Calculated properties

formula & symmetry & theory & remark & bulk elastic modulus [GPa] & expt. \\
\hline
hcp Ni & P63/mmc & PET-OMat-S (machine-learned potential) & - & 204 & Ni (fcc, Fm-3m): bulk modulus = 180 GPa \\
MnCoPdPt & Pmm2 & MACE-MPA-0 (machine-learned potential) & not the ground state & 178 & - \\
TiPtS2Se2 & P2/m & rev-vdW-DF2 & - & 38 & - \\
TaP & P-62m & PET-MAD-S 1.6 (machine-learned potential) & - & 143 & TaP (I41md): bulk modulus = 225 GPa (synchrotron XRD in a diamond anvil cell) \\
trigonal AlInN$_2$ & P3m1 & MACE-MPA-0 (machine-learned potential) & - & 146 & - \\
cubic BaO$_3$Sn & Pm$\bar{3}$m & DFT-PBE & - & 133 & bulk modulus = 146 GPa (cubic, ceramic) \\
NiAs2O6 & P-31m & SevenNet-0 (machine-learned potential) & - & 138 & - \\
B2 AuMg & Pm$\bar{3}$m & DFT-r2SCAN & - & 93 & - \\